Simulation summary

crystal & space group & system & method & result & expt. \\
\hline
LuFeNi4 & P-6m2 & - & DFT (r2SCAN) & density ρ 9.68 g/cm³; formation energy with respect to competing phases 72 meV/atom; cohesive energy of the solid 4.83 eV/atom; D(E$_F$) 0.75 per eV per atom & - \\
monoclinic Na$_2$PtP$_2$ & No. 14 & - & r2SCAN+rVV10 & volume per atom 17.5 Å3/atom & - \\
hexagonal PdHg & No. 194 & - & DFT (r2SCAN) & net magnetic moment μ 0.00 Bohr magnetons per atom & - \\
defect pyrochlore TlTaO$_3$ & - & - & hybrid DFT (HSE06) & formation energy per atom -2.31 eV/atom & - \\
chalcopyrite ZnSnAs$_2$ & No. 122 & - & DFT (r2SCAN) & formation energy per atom -0.26 eV/atom & formation enthalpy = -58.6 kJ/mol \\
monoclinic CaAl$_2$S$_4$ & No. 7 & - & r2SCAN+rVV10 & formation energy per atom -1.57 eV/atom & - \\
orthorhombic Tl$_2$PtBrCl$_3$ & No. 38 & - & r2SCAN+rVV10 & volume per atom 30.3 Å3/atom & - \\
Na6O2Se & Fm-3m & - & hybrid DFT (HSE06) & calculated energy gap 1.59 eV & - \\
cubic Li$_2$YGe & No. 225 & - & DFT (r2SCAN) & volume per atom 16.9 Å3/atom & - \\
tetragonal Cs$_2$Li$_2$TiSe$_4$ & No. 132 & - & r2SCAN+rVV10 & elastic shear modulus 12.7 GPa; Young modulus 31.7 GPa & - \\
rhombohedral Li$_4$Pt$_3$O$_8$ & No. 166 & compare: mixture & RPBE & volume calculated with the RPBE functional 11.29 Å3/atom; energy of formation E$_f$ at the RPBE level -1.025 eV/atom & - \\
monoclinic Pd$_2$GaSn & No. 11 & - & DFT (r2SCAN) & density ρ 9.41 g/cm³; formation energy with respect to competing phases 57 meV/atom; cohesive energy of the solid 4.10 eV/atom; D(E$_F$) 0.34 per eV per atom & - \\
monoclinic CuZr$_3$S$_6$ & No. 8 & - & DFT (r2SCAN) & net magnetic moment μ 0.00 Bohr magnetons per atom & - \\
NiMn2OsO6 & P21/c & - & r2SCAN+U & net magnetic moment μ 1.00 Bohr magnetons per atom & - \\
tetragonal NiMn$_2$O$_6$ & No. 136 & - & r2SCAN+U & calculated direct gap E$_g$^dir 0.05 eV & - \\
rhombohedral Dy$_2$SiTe & No. 166 & - & DFT (r2SCAN) & transport spin polarisation P$_t$ (negative for minority spin) 0.0 % & - \\
monoclinic CoTi$_2$Se$_4$ & No. 12 & - & DFT (r2SCAN) & net magnetic moment μ 0.00 Bohr magnetons per atom & - \\
cubic Ni$_2$PdO$_4$ & No. 227 & double counting: fixed, kelvin: 600 & PBEsol+DMFT at 600 K with a fixed double counting, paramagnetic & paramagnetic DMFT band gap 0.0 eV; m*/m$_{band}$ (DMFT) 1.9; γ$_{DMFT}$ per f.u. 13.6 mJ/(mol K²); maximum persistent local magnetic moment along one axis in the paramagnetic state (DMFT) 0.5 μ_B; largest unscreened (instantaneous) local moment along one axis within DMFT 1.42 μ_B & - \\
SrMg5P4 & P-3m1 & - & LAK & formation energy per atom -0.92 eV/atom & - \\
orthorhombic MgF$_2$ & No. 62 & - & DFT-PBE & volume per atom 12.4 Å3/atom & MgF2 (P42/mnm): volume = 10.88 Å³/atom (diffraction) \\
tetragonal Bi$_2$AuO$_4$Br & No. 127 & - & r2SCAN+rVV10 & density ρ 9.18 g/cm³; formation energy with respect to competing phases 37 meV/atom; cohesive energy of the solid 3.66 eV/atom & - \\
SiP2 & Pmc21 & - & r2SCAN+rVV10 & density ρ 2.34 g/cm³; formation energy with respect to competing phases 27 meV/atom; cohesive energy of the solid 4.11 eV/atom & - \\
RbSr2InBr6 & P21/m & - & r2SCAN+rVV10 & formation energy per atom -1.99 eV/atom & - \\
KInTe2 & I-4m2 & - & DFT (r2SCAN) & net magnetic moment μ 0.00 Bohr magnetons per atom & - \\